1. γ-CuI: GFN1-xTB (tight binding) volume 29.7 Å³/atom [experimental value: volume = 29.08 Å³/atom (diffraction)]
2. GaAl5AsP5 [Pmm2]: GFN1-xTB (tight binding) volume 21.6 Å³/atom
3. FeCoNi [I4mm]: SevenNet-0 (machine-learned potential) (remark: doubtful: it relaxed to a cell whose proportions differ from the given one's by over 8%) volume 10.9 Å³/atom
4. SrAs [P-62m]: PET-OMat-S (machine-learned potential) volume 31.5 Å³/atom